Computed values

| Crystal | Symmetry | Method | Result | experimental value |
|---|---|---|---|---|
| rhombohedral In2O3 | - | r2SCAN+rVV10 | magnetic moment per atom 0.00 μB per atom | - |
| D019 AlTi3 | - | r2SCAN | K_0 121 GPa | bulk modulus = 113 GPa |
| ZrAg3Te4 | P-43m | r2SCAN | calculated VBM–CBM gap 0.00 eV | - |
| CaSbO2Cl | P21/m | the RPA on formation and cohesion (on r2SCAN's orbitals) | RPA cohesive energy 4.36 eV/atom; RPA formation energy -2.29 eV/atom | - |